formula, space group, system, observed, theory, remark, result
CdHg2ZnTe4, I-4, "+1.6% biaxial strain in the (001) plane, other dimensions held", -, PBEsol, -, computed band gap 0.00 eV
WMo5N3, P3m1, +2% biaxial strain in the (0001) plane, -, vdW-DF-C09, -, electronic DOS in a window of about ±0.2 eV centered on the Fermi energy 0.608 states/eV per atom
RbNaRuF6, "P312, trigonal", -, -, PBEsol, without LO-TO splitting, highest optical phonon frequency at Γ 582 cm⁻¹
InAlPBi, "P3m1, trigonal", -, -, WC, -, mean atomic volume 28.4 A^3/atom
Fe3Se4, P63/m, on the lattice of Ti3Se4, "unstrained Fe3Se4 (C2/m): band gap 0 eV (metallic, no gap)", PBEsol+DMFT, -, computed band gap 0.00 eV
GeTiSe3, "R-3, rhombohedral", at p = 4.5 GPa, -, sX-LDA, "doubtful: a missing or small moment may come from starting with too little spin, or none", largest local spin magnetic moment μ_spin 0.002 Bohr magnetons
MgTa5O12, C2, -, -, r2SCAN, -, mean atomic volume 13.2 A^3/atom
C4H9N5, C2/c, -, -, HSE06+D3, -, unit cell dimension a 16.04 angstrom; cell length b 6.094 angstrom; c lattice constant 12.68 angstrom; calculated density 1.375 g/cm³; average nearest-neighbor distance ⟨dNN⟩ 1.150 angstrom; lattice angle β of the conventional cell 97.21 degrees
NbCo4Pt, F-43m, -, -, PBEsol, -, unit cell dimension a 6.602 angstrom; calculated density 12.09 g/cm³; average nearest-neighbor distance ⟨dNN⟩ 2.460 angstrom; shortest Co–neighbor distance in the first coordination shell 2.322 angstrom; maximum first-shell bond length around cobalt 2.347 angstrom
Pd2PtB2, "C2, monoclinic", -, -, revTPSS, -, computed band gap 0.00 eV
PuTl3, "Pm-3m, cubic", +3% (111) biaxial strain, -, CHGNet 0.3.0 (machine-learned potential), -, elastic strain energy 2.761 meV atom⁻¹; mean in-plane stress σ∥ (positive = tensile) 0.588 GPa
VPd3, P63/mmc, +1.5% biaxial strain in the (0001) plane, -, SevenNet-0 (machine-learned potential), -, elastic strain energy 4.890 meV atom⁻¹; mean in-plane stress σ∥ (positive = tensile) 3.409 GPa
L12 Fe3Ge, -, ferromagnetic alignment, Fe3Ge (P63/mmc): volume 12.21 Å³/atom (diffraction), SCAN+rVV10, -, mean atomic volume 12.0 A^3/atom
KNbS3, Amm2, -, -, r2SCAN, doubtful: it relaxed to a cell whose proportions differ from the given one's by over 8%, computed smallest direct gap 1.410 eV
ScBiSe3, "P21/m, monoclinic", -, -, HSE06, without LO-TO splitting, highest optical phonon frequency at Γ 283 cm⁻¹
Ru5Rh3, "Im-3m, cubic", -, -, r2SCAN, -, calculated density 11.71 g/cm³; average nearest-neighbor distance ⟨dNN⟩ 2.657 angstrom; unit cell dimension a 6.135 angstrom; ⟨d⟩ from the Rh site to its 8 NNs 2.657 angstrom
KLi2AcBi2, "P-3m1, trigonal", -, -, r2SCAN, -, mh* (harmonic average over directions) 0.234 m_e
C5FeO5, "C2/c, monoclinic", at p = 2 GPa, -, HSE06+D3, -, computed band gap 4.77 eV
Mg2Sn2SiO8, "C2/m, monoclinic", -, -, MACE-MPA-0 (machine-learned potential), -, polycrystalline shear modulus in the Voigt-Reuss-Hill approximation 44.90 GPa; E_Hill 117.9 GPa; Hill-averaged Poisson ratio 0.313; longitudinal wave velocity of the polycrystalline aggregate 5.864 km s⁻¹; polycrystalline transverse sound velocity 3.059 km s⁻¹; Debye temperature from elastic constants 447.9 K
Co3Zn2B2, Cmmm, on the lattice of Co3Al2B2, -, HSE06, doubtful: the cell isn't fully relaxed, computed band gap 0.00 eV
copper aluminium disulphide, "P42/m, tetragonal", -, "CuAlS2 (I-42d): electron mass 0.12 m_e (single crystal, exciton reflectivity analysis)", HLE16, -, electron band mass 0.76 m_e
Pb4SnSe2Te3, "R-3m, rhombohedral", -, -, PBEsol, -, computed smallest direct gap 0.262 eV
C26H16Se2, P21/c, -, -, r²SCAN+D3(BJ)+SOC, doubtful: it includes the strain energy of another functional's geometry, formation energy 0.00 eV per atom
Ac2HfN2S2, I4/mmm, "+3% uniaxial strain along [001], other dimensions held", -, HSE06, -, average nearest-neighbor distance ⟨dNN⟩ 2.488 angstrom; shortest S–neighbor distance in the first coordination shell 2.662 angstrom; maximum first-shell bond length around sulfur 2.662 angstrom
Ru2CuAl6, C2/m, at 10 GPa, -, WC, -, electronic DOS in a window of about ±0.2 eV centered on the Fermi energy 0.195 states/eV per atom
ZrPt2Se4Te2, "Cm, monoclinic", -, -, HSE06+D3(BJ), -, computed smallest direct gap 0.679 eV
nickel(III) fluoride, "R-3, rhombohedral", -, -, r2SCAN, -, mean atomic volume 10.6 A^3/atom
YGa3B4O12, R32, at 16 GPa, -, HSE06, -, mean atomic volume 8.9 A^3/atom
Cs2PbZn2S4, C2/m, -, -, PET-OMat-S (machine-learned potential), -, polycrystalline shear modulus in the Voigt-Reuss-Hill approximation 14.98 GPa; E_Hill 37.78 GPa; Hill-averaged Poisson ratio 0.261; longitudinal wave velocity of the polycrystalline aggregate 3.137 km s⁻¹; polycrystalline transverse sound velocity 1.784 km s⁻¹; Debye temperature from elastic constants 192.8 K
La4Bi3Te, "P2/c, monoclinic", -0.5% (100) biaxial strain, -, HSE06, -, mean atomic volume 35.6 A^3/atom
PbSb2O6-type manganese(II) antimonate, -, -, "MnSb2O6 (P321): band gap 1.78 eV (nanostructure, photoacoustic spectroscopy)", WC, -, computed band gap 0.17 eV
wolframite InTaO4, P2/c, -2% uniaxial strain along [100], unstrained InTaO4 (P2/c): volume 11.98 Å³/atom (diffraction), PBEsol, -, mean atomic volume 12.1 A^3/atom